First-principles data

| formula | symmetry | case | method | mean atomic volume [Å³/atom] | experimental value |
|---|---|---|---|---|---|
| Mo2S2TeSe | P3m1 | superlattice period 1 + 1 | PET-OMat-S+D3(BJ) (machine-learned potential) | 19.4 | - |
| Pd2AgSn | Fm-3m | - | DFT (PBEsol) | 16.3 | - |
| CuAu-I-type Ga2SbAs | - | superlattice period 1 + 1 | DFT (PBEsol) | 25.5 | - |
| marcasite-type FeSe2 | Pnnm | - | DFT (PBE) | 16.9 | volume 16.61 Å³/atom (diffraction) |
| L10 CuNi | - | superlattice period 1 + 1 | PET-OMat-S (machine-learned potential) | 11.2 | - |
| Pd2SiGe | Pmc21 | superlattice period 1 + 1 | DFT (PBEsol) | 15.2 | - |
| Al2Ga2PAs2Sb | Cm | superlattice period 2 + 2 | DFT (PBE) | 24.5 | - |
| TaNbSb4 | P2/m | superlattice period 1 + 1 | DFT (PBEsol) | 22.2 | - |
| Hf4Pt2AlGa | Pmmm | 1 + 1 superlattice | DFT (PBEsol) | 17.6 | - |
| Au3CuSn4 | P2/m | - | PBE+D3(BJ) | 21.7 | - |
| Al3PAsSb | Cm | - | PET-MAD-S 1.6 (machine-learned potential) | 24.1 | - |
| Hg2TeSe | P3m1 | superlattice period 4 + 4 | WC | 32.1 | - |
| Sr2SeS | P4/nmm | superlattice period 4 + 4 | PET-MAD-S 1.6+D3(BJ) (machine-learned potential) | 28.7 | - |
| InAl3As2P2 | Pmm2 | 2 + 2 superlattice | DFT (PBEsol) | 22.8 | - |
| half-Heusler ZrNiGe | F-43m | - | PET-OMat-S (machine-learned potential) | 16.9 | - |
| GdScO3 | P3m1 | superlattice period 1 + 1 | DFT (PBE) | 13.0 | GdScO3 (Pnma): volume 12.47 Å³/atom (diffraction) |
| Fe2CoNi2 | Cm | - | DFT (PBE) | 11.3 | - |
| In2AlGaN4 | Cm | 1 + 1 superlattice | DFT (PBEsol) | 13.1 | - |
| Ge2SiCAs4O2 | P1 | 1 + 1 superlattice | MACE-MPA-0 (machine-learned potential) | 19.9 | - |
| TiRuRhCo | Pmmm | - | DFT (PBEsol) | 12.8 | - |
| BaSrTi2O6 | Pmma | 2 + 2 superlattice | rigid-ion Morse (force field) | 12.4 | - |
| ZrGeSi | Fdd2 | - | PET-MAD-S 1.6 (machine-learned potential) | 17.5 | - |
| ZnMnSeS | P3m1 | superlattice period 4 + 4 | DFT (PBE) | 23.0 | - |
| rock-salt MgSe | Fm-3m | - | SevenNet-l3i5 (machine-learned potential) | 20.9 | - |